Calculated properties

compound, symmetry, case, functional, remark, result, experiment
Ba2SrZn2, "P-3m1, No. 164", -, GGA-PBEsol, -, "C33 25.36 GPa; C44 11.95 GPa; Drude plasma energy ħω_p averaged over directions 3.121 eV; basal-plane Drude plasma energy ħω_p 3.013 eV; unscreened plasma frequency along c 3.327 eV; product of resistivity and electron mean free path, averaged over directions 17.03 10⁻¹⁶ Ω m²", -
half-Heusler MgPtSb, -, -, HSE, -, density of states N(E) averaged over approximately E_F ± 0.4 eV 0.373 states/eV per atom; highest Γ-point phonon frequency of the simulation cell 247.4 1/cm, -
AgF6V, "C2/m, No. 12", -, GGA-PBEsol, -, enthalpy of formation -2.32 eV per atom, -
MgSSeZn, "R3m, No. 160", -1.6% biaxial strain parallel to (10-10), PET-OMat-S+D3(BJ) (machine-learned potential), -, cell volume per atom 22.1 A^3/atom, -
Nowotny–Juza lithium zinc phosphide, -, "-3% biaxial strain parallel to (111), zero out-of-plane strain", HSE, -, theoretical band gap 1.77 eV, "unstrained LiZnP (half-Heusler, F-43m): band gap = 2.04 eV"
AgCuN2, "C2/m, No. 12", -, SOGGA, -, "density of states N(E) averaged over approximately E_F ± 0.2 eV 0.517 states/eV per atom; ⟨v_F⟩ 3.491 10⁵ m/s; Drude plasma energy ħω_p averaged over directions 4.378 eV; product of resistivity and electron mean free path, averaged over directions 11.18 10⁻¹⁶ Ω m²", -
CuAl2AsS2, I-4m2, -, WC, -, cell volume per atom 19.7 A^3/atom, -
Ni2ZnGe, P4/mmm, -, rVV10, -, enthalpy of formation -0.17 eV per atom, -
ordered Ba0.5Ca0.5Te, "P6_3/mmc, No. 194", -, r²SCAN, -, mass per unit volume 4.747 g/cm^3; avg. NN distance r_NN 3.299 angstrom; unit-cell edge length a 4.687 angstrom; lattice constant c 15.91 angstrom; Te-site bond length averaged over the 6 nearest neighbours 3.363 angstrom, -
PbFCl-type lanthanum fluoride selenide, -, -, r²SCAN, -, unit-cell edge length a 4.153 angstrom; lattice constant c 7.163 angstrom; mass per unit volume 6.369 g/cm^3; avg. NN distance r_NN 2.760 angstrom, "a = 4.138, c = 7.152 Å (X-ray diffraction)"
PtRhTa, "Imm2, No. 44", -, PBEsol+DMFT, -, max. long-lived d moment (PM state) 0.049 Bohr magnetons; largest instantaneous d-shell magnetic moment 1.237 Bohr magnetons; mass enhancement m*/m 1.048, -
O7SZn8, "P3m1, No. 156", -, HSE, -, enthalpy of mixing ΔH_mix from the P63mc end members ZnO and ZnS 51.34 meV per atom, -
Ge5S2Se2Te, "R3m, No. 160", -, PBEsol+SOC, doubtful: it includes the strain energy of another functional's geometry, enthalpy of formation -0.19 eV per atom, -
damiaoite (In2Pt), -, under uniaxial strain of +0.75% in the [110] direction, r2SCAN+SOC, -, "density of states N(E) averaged over approximately E_F ± 0.2 eV 0.370 states/eV per atom; ⟨v_F⟩ 11.33 10⁵ m/s; strain energy 0.327 meV per atom; σ (uniaxial, tension positive) 0.646 GPa", -
CsLaSTe, R3m, -, PET-MAD-S 1.6 (machine-learned potential), -, enthalpy of formation -2.01 eV per atom, -
Ni4SnZr, "F-43m, No. 216", -, r²SCAN, -, cell volume per atom 13.5 A^3/atom, -
AlGaIn4N4Sb2, "P1, No. 1", -, MACE-MPA-0 (machine-learned potential), -, bulk elastic modulus 84 GPa, -
HInO3Sr2, "I4mm, No. 107", -, r²SCAN, -, enthalpy of formation -2.07 eV per atom, -
CuAl7, P4/mmm, -, LDA, doubtful, density of states N(E) averaged over approximately E_F ± 0.2 eV 0.353 states/eV per atom, -
CuGa2AsS2, I-4m2, -, PET-OMAD-S (machine-learned potential), without LO-TO splitting, ω_max(Γ) 337 1/cm, -
AlGaNi, "Amm2, No. 38", -, PET-OMat-S (machine-learned potential), -, VRH shear modulus G 54.80 GPa; VRH Young's modulus 140.1 GPa; Voigt-Reuss-Hill Poisson ratio ν_VRH 0.278; aggregate compressional wave velocity V_P 5.622 km/s; transverse acoustic velocity v_T in polycrystalline form 3.117 km/s; θ_D^el 416.9 K, -
rhombohedral perovskite CuLaO3, -, under uniaxial strain of -1.2% in the [11-20] direction, WC, -, cell volume per atom 11.4 A^3/atom, unstrained CuLaO3 (R-3c): volume = 11.54 Å³/atom (diffraction)
AgAl3Ba, "I4mm, No. 107", -, r²SCAN, -, "density of states N(E) averaged over approximately E_F ± 0.2 eV 0.424 states/eV per atom; Drude plasma energy ħω_p averaged over directions 5.050 eV; basal-plane Drude plasma energy ħω_p 5.393 eV; product of resistivity and electron mean free path, averaged over directions 14.39 10⁻¹⁶ Ω m²; in-plane ρλ product 12.29 10⁻¹⁶ Ω m²; c-axis resistivity scaling figure of merit (ρ_0λ) 21.90 10⁻¹⁶ Ω m²", -
Sn2HfGeN4, Cm, +2% uniaxial strain along [010], rev-vdW-DF2, -, theoretical minimum vertical band gap 1.722 eV, -
La3LuN2Se2F2, Cm, -, GGA-PBEsol, -, direction-averaged hole mass m_h (harmonic mean) 2.051 mₑ; VRH shear modulus G 30.06 GPa; VRH Young's modulus 77.80 GPa; highest Γ-point phonon frequency of the simulation cell 528.4 1/cm; enthalpy of mixing ΔH_mix from the C2/m end members La2NSeF and Lu2NSeF 46.24 meV per atom; Voigt-Reuss-Hill Poisson ratio ν_VRH 0.294, -
Au2CaGaMg, "I-4m2, No. 119", -, HSE, doubtful: it includes the strain energy of another functional's geometry, enthalpy of formation -0.59 eV per atom, -
CsSe2Y, "P-3m1, No. 164", -, WC, -, direction-averaged hole mass m_h (harmonic mean) 0.439 mₑ, -
Hf2GeS4Se2, Cm, -, r2SCAN+rVV10, -, theoretical minimum vertical band gap 0.868 eV, -
Ag2Al5, "C2/m, No. 12", -, EAM (force field), -, wavenumber of the lowest-lying optical phonon at the Brillouin zone centre (negative if imaginary) 80.06 1/cm, -
Co4Cr3Ge2, "P-3m1, No. 164", -, PBEsol+DMFT, -, max. long-lived d moment (PM state) 2.773 Bohr magnetons; largest instantaneous d-shell magnetic moment 3.169 Bohr magnetons, -
NbAg4, I4/m, -, GGA-PBEsol, -, θ_D^el 250.0 K, -
Fe5NiGa2, I4/mmm, -2% biaxial strain in the (100) plane, optB86b-vdW, -, total magnetic moment per atom 1.46 μ_B/atom, -